First-principles data

Crystal	Space group	Case	Method	Remark	Result	observed
trigonal HfSe2	P-3m1	on the lattice of HfS2	vdW-DF2	-	lowest optical phonon at the zone centre (negative if imaginary) 87.23 cm⁻¹	-
tetragonal K2PbSnCl6	P4/mmm	-	DFT (PBE)	-	hole mass (harmonic mean over directions) 0.151 m_e	-
tetragonal Zr2CB	P4/mmm	on the lattice of Zr2CN	DFT (LDA)	-	density of states within about 0.2 eV of the Fermi level 0.314 states/eV per atom; mean Fermi velocity 7.402 10⁵ m/s	-
rhombohedral Sr3BiCoO6	R-3c	-	PBE+U	-	volume 14.5 Å³ per atom	-
trigonal GeSi2	P-3m1	+2.4% uniaxial strain along [1-100]	HSE06@PBE	-	calculated smallest direct gap 1.599 eV	-
TiVTe4	-	sheet	DFT (PBEsol)	-	work function 4.78 eV	-
ZrSiO4	Cmc21	-	rigid-ion Morse (force field)	-	volume 24.4 Å³ per atom	ZrSiO4 (I41/amd): volume 10.93 Å³/atom (diffraction)
rock-salt RbBr	Fm-3m	+2% biaxial strain in the (001) plane, other dimensions held	DFT (PBE)	-	hole mass (harmonic mean over directions) 1.472 m_e	-
Ga2InP2Sb	P3m1	-	DFT (PBE)	-	shear modulus (Hill average) 33.13 GPa; Young's modulus (Hill average) 83.18 GPa; elastic constant C11 104.8 GPa; elastic constant C12 34.63 GPa; elastic constant C13 27.82 GPa; elastic constant C33 120.2 GPa	-
trigonal HfMoCN	P3m1	-	WC	-	density of states within about 0.2 eV of the Fermi level 0.686 states/eV per atom; mean Fermi velocity 3.153 10⁵ m/s	-
monoclinic TaVS5	Pm	at 12 GPa	DFT (PBE)	-	density of states within about 0.2 eV of the Fermi level 0.581 states/eV per atom	-
RbAgI2	P-3m1	-	DFT (PBEsol)	without LO-TO splitting	highest zone-center phonon 97 cm⁻¹	-